DFT results

Calculations on Li2SrYF8 in I-4 with r²SCAN yield a magnetization M of 0.08 μB per atom.
Calculations on Ra2MnPaO6 in I4/mmm with r2SCAN+U yield a magnetization M of 0.00 μB per atom.
Calculations on Sc8PtSn2 in C2/m with r²SCAN yield a magnetization M of 0.00 μB per atom.
With r²SCAN, we obtain for Fe3Pd5 in P4/mmm a magnetization M of 1.41 μB per atom.
With r²SCAN, we obtain for ScCoGa in P-62m a magnetization M of 0.00 μB per atom.
With r2SCAN+U, we obtain for RbTlPuCl6 in Cc a magnetization M of 0.44 μB per atom.
Calculations on Ti4O3F9 in C2 with r2SCAN+U yield a magnetization M of 0.06 μB per atom.
When FeCo (Pm-3m) is measured, the saturation moment per atom is 2.4 μB (nearly complete atomic order). Calculations on FeCo in Cm with r²SCAN yield a magnetization M of 2.35 μB per atom.
With r2SCAN+U, we obtain for KTlNiF6 in P-31c a magnetization M of 0.22 μB per atom.
Calculations on Ta2Co2Al in P4/mbm with r²SCAN yield a magnetization M of 0.00 μB per atom.
Calculations on Ni(NO3)2 in Pmn21 with r2SCAN+U yield a magnetization M of 0.00 μB per atom.
Calculations on Y3ScZn2 in P4/mmm with r²SCAN yield a magnetization M of 0.38 μB per atom.
Calculations on TiV4Mn in C2/m with r²SCAN yield a magnetization M of 0.00 μB per atom.
Calculations on Cs5CdNi4F15 in P63/mmc with r2SCAN+U yield a magnetization M of 0.00 μB per atom.
Calculations on Na2Cu(AsO4)(CO3) in P21/m with r²SCAN yield a magnetization M of 0.00 μB per atom.
When Fe0.5Pd0.5 (alloy, Fm-3m) is measured, the saturation moment per atom is 1.604 μB. Calculations on FePd in P4/nmm with r²SCAN yield a magnetization M of 1.70 μB per atom.
Calculations on Ti2MnNiPt2Al2 in P-4m2 with r²SCAN yield a magnetization M of 0.00 μB per atom.
With r²SCAN, we obtain for Sr2MnS2F2 in P-4m2 a magnetization M of 0.00 μB per atom.
Calculations on MnSn2Se3 in Pnma with r2SCAN+rVV10 yield a magnetization M of 0.00 μB per atom.
With r2SCAN+U, we obtain for PaPuO4 in I41/amd a magnetization M of 0.83 μB per atom.
Calculations on RbYbF3 in Pm-3m with r²SCAN yield a magnetization M of 0.02 μB per atom.
Calculations on Ag5PdF8 in I-4 with r²SCAN yield a magnetization M of 0.07 μB per atom.
With r²SCAN, we obtain for MgFe2NiC in P4/mmm a magnetization M of 0.00 μB per atom.
With r2SCAN+U+rVV10, we obtain for Rb3AgMn2Br8 in P-3m1 a magnetization M of 0.00 μB per atom.
Calculations on Ru-1212 (Sr2GdCu2RuO8) in P4/mmm with r2SCAN+U yield a magnetization M of 0.00 μB per atom.
Calculations on NbFe3B2 in Cmmm with r²SCAN yield a magnetization M of 0.35 μB per atom.
Calculations on CsPuF5 in C2/c with r²SCAN yield a magnetization M of 0.57 μB per atom.
With r²SCAN, we obtain for MgTi2Ta in P4/mmm a magnetization M of 0.00 μB per atom.
With r²SCAN, we obtain for NbNiZn2 in P4/mmm a magnetization M of 0.03 μB per atom.
Calculations on CePaO4 in I41/amd with r²SCAN yield a magnetization M of 0.17 μB per atom.
With r²SCAN, we obtain for BaCu2F6 in P21/m a magnetization M of 0.00 μB per atom.
Calculations on Cu2ScF8 in C2/m with r²SCAN yield a magnetization M of 0.00 μB per atom.